First-principles data

Calculations on fluorite-type Al₂Au with r2SCAN meta-GGA yield an electronic density of states near the Fermi level (within about 0.2 eV) of 0.294 states/eV per atom and an avg. Fermi velocity v_F of 11.22 10⁵ m/s. Calculations on La2GeMoO8 [I-4] (+0.8% biaxial strain in the (001) plane) with DFT (PBEsol) yield a ΔE vs. the undeformed cell of 1.208 meV per atom and a mean biaxial stress (tension positive) of 1.793 GPa. Calculations on 3R-InCuO₂ (-1.5% uniaxial deformation along [11-20]) with r2SCAN meta-GGA yield a ΔE vs. the undeformed cell of 1.400 meV per atom and a uniaxial tensile stress (negative in compression) of -2.197 GPa. With r2SCAN meta-GGA, we obtain for AlAgMg [Cmcm, no. 63] an electron-phonon resistivity at 300 K of 13.0 uOhm cm. Calculations on PbSnAu₂Ag₂O₄ [C2, no. 5] with HSE06 hybrid DFT yield a calculated band gap of 1.52 eV. Calculations on BaP₃ [P2₁/c, no. 14] with rev-vdW-DF2 yield a V/N of 25.6 Å^3/atom. With HSE06 hybrid DFT, we obtain for Zn₅S₂SeTe₂ [R3m, no. 160] (+0.5% uniaxial deformation along [1-100]) an avg. transverse strain ε_T of -0.137 %. Calculations on TiCdN₂ [R-3m, no. 166] (same cell size and shape as CdHfN₂) with WC yield a calculated band gap of 0.78 eV. With r2SCAN+rVV10, we obtain for Sr2SnPbBr8 [C2/m] a mass density of 4.443 g/cm³, an average nearest-neighbor distance of 3.014 angstrom, a cell length a of 12.39 angstrom, a b lattice parameter of 8.897 angstrom, a unit-cell edge length c of 9.891 angstrom and a β (conventional cell) of 128.6 deg. Calculations on GaInZn₂Ag₄ [Cmmm, no. 65] with r2SCAN meta-GGA yield a maximum first-shell bond length around zinc of 2.959 angstrom. With PET-OMat-S (machine-learned potential), we obtain for Ga2AlP3 [C2221] a V/N of 20.9 Å^3/atom. With HSE06 hybrid DFT, we obtain for 4H-SiC ((0001) biaxial strain, ε = -2.4%) a calculated minimum direct band gap of 4.358 eV. As measured, unstrained SiC (3C, F-43m) has a smallest direct gap of 6.0 eV (298 K). With r2SCAN+D3(BJ), we obtain for In₂S₂Se [Imm2, no. 44] (remark: doubtful: it includes the strain energy of another functional's geometry) a ΔH_f of -0.75 eV atom⁻¹. With DFT (PBEsol), we obtain for Ca₂LiPSe [P4/mmm, no. 123] (-4.5% (001) biaxial strain, out-of-plane dimension fixed) a calculated band gap of 1.16 eV. With r2SCAN+rVV10, we obtain for Ni₂Cu₄Ti₂B [I4/mmm, no. 139] an electronic density of states near the Fermi level (within about 0.2 eV) of 1.044 states/eV per atom. With HSE06 hybrid DFT, we obtain for AcSBr [P4/nmm, no. 129] (-1.2% uniaxial deformation along [001]) a calculated minimum direct band gap of 4.485 eV, a ΔE vs. the undeformed cell of 1.125 meV per atom and a uniaxial tensile stress (negative in compression) of -0.925 GPa. Calculations on ScInGaN3 [P3m1] (+0.75% uniaxial strain along [0001]) with MACE-MPA-0 (machine-learned potential) yield a ΔE vs. the undeformed cell of 0.633 meV per atom and a uniaxial tensile stress (negative in compression) of 2.397 GPa. Calculations on LiNbO3-type MgTiO3 [R3c] (+1% biaxial strain in the (10-10) plane) with r2SCAN meta-GGA yield a frequency of the lowest Γ-point optical mode (negative values denote imaginary frequencies) of 245.3 1/cm, a direction-averaged optical dielectric constant of 4.655 and a static refractive index n(0) averaged over directions of 2.158. Experiment gives unstrained MgTiO3 (geikielite (hexagonal), R-3) a refractive index of 2.19 (mean index). With r2SCAN+D3(BJ), we obtain for Zn₂SeS [P-4m2, no. 115] (1/1 superlattice) a V/N of 20.8 Å^3/atom. Calculations on Eu3Mg2Cu2P4 [P-3m1] (on the lattice of Ba3Mg2Cu2P4) with r2SCAN meta-GGA yield an electronic density of states near the Fermi level (within about 0.4 eV) of 1.668 states/eV per atom, a spin polarization ratio near the Fermi energy of 98.65 % and a max. atomic spin moment m_s of 6.945 μ_B. Calculations on Sr2ScNbO6 [Fm-3m] with N12 yield a V/N of 13.0 Å^3/atom. With SCAN, we obtain for half-Heusler PtHfGe a V/N of 18.7 Å^3/atom. With DFT (PBEsol), we obtain for ZnHgTe₂ [P-4m2, no. 115] a frequency of the lowest Γ-point optical mode (negative values denote imaginary frequencies) of 19.67 1/cm. With DD-RSH-CAM, we obtain for BiO₂ [C2/c, no. 15] (-0.8% uniaxial deformation along [100]) a calculated minimum direct band gap of 2.956 eV. As measured, unstrained BiO2 (C2/c) has an optical gap of 2.0 eV (at an unstated temperature).